Computed values

| formula | symmetry | case | expt. | method | remark | result |
|---|---|---|---|---|---|---|
| AuHo₆Si₂ | P6̄ | - | - | the learned potential PET-OMat, at its own relaxed structure and not DFT's | - | MLIP-relaxed volume 24.95 A^3/atom; formation energy ΔE_f with structures relaxed and evaluated by a machine-learned interatomic potential -0.560 eV atom⁻¹; MLIP energy above competing phases (MLIP-relaxed structures) 69 meV/atom |
| CoNiSe₄ | P2₁/c | double counting: fixed, kelvin: 600 | - | PBEsol+DMFT at 600 K with a fixed double counting, paramagnetic | - | PM-state E_gap (DMFT) 0.0 eV; DMFT quasiparticle mass enhancement m*/m_b 1.9; DMFT Sommerfeld coefficient C_el/T per formula unit 22.5 mJ/(mol K²); largest long-lived local moment of the paramagnet along a single axis from dynamical mean-field theory 0.6 μB; largest single-axis instantaneous local moment from dynamical mean-field theory 1.49 μB |
| CaFe2O4 | I-4 | - | - | DFT-PBE | - | volume 15.4 A^3/atom |
| Ta9C8S2 | R-3m | - | - | r2SCAN+rVV10 | - | heat of formation -0.80 eV atom⁻¹ |
| LiNaO | P4/nmm | - | - | G0W0 with the Bethe-Salpeter equation (from r2SCAN) | - | computed optical band gap (G0W0-BSE) 5.91 eV; G0W0-BSE energy of the first direct exciton 5.91 eV; computed exciton binding energy E_b accounted for in the optical band gap 0.81 eV |
| PdK₂Br₄ | P4/mmm | - | volume = 33.79 Å³/atom (diffraction) | r2SCAN+rVV10 | - | volume 32.5 A^3/atom |
| InSb | - | - | volume = 34.12 Å³/atom (diffraction) | DFT-PBE | - | volume 36.5 A^3/atom |
| Ca₂Cs₃Br₇ | I4/mmm | - | - | r2SCAN+rVV10 | - | volume 38.5 A^3/atom |
| CuLuPbTe₃ | Cmcm | - | - | hybrid DFT (HSE06) | - | computed energy gap 0.95 eV |
| SnRh₃ | P6₃/mmc | - | - | DFT-PBE | - | heat of formation -0.25 eV atom⁻¹ |
| MnBr₃ | P3̄1m | - | - | r2SCAN+rVV10 | - | heat of formation -0.91 eV atom⁻¹ |
| BaAgAuTe2 | Pnma | - | - | r2SCAN+rVV10 | - | magnetic moment 0.00 μB/atom |
| Pt₂Er₆CaPo₂ | Imm2 | - | - | DFT (r2SCAN) | 4f moments left out | magnetic moment 0.02 μB/atom |
| AgBS₃ | Cc | - | - | r2SCANh | - | computed direct gap E_g^dir 2.55 eV; theoretical density 3.55 g/cm3; energy relative to the most stable decomposition products 30 meV/atom |
| AuFe₃N | Pm3̄m | - | - | DFT-PBE | - | computed energy gap 0.00 eV |
| Sc₃CNF₂ | P2₁/m | - | - | r2SCAN+rVV10 | - | magnetic moment 0.00 μB/atom |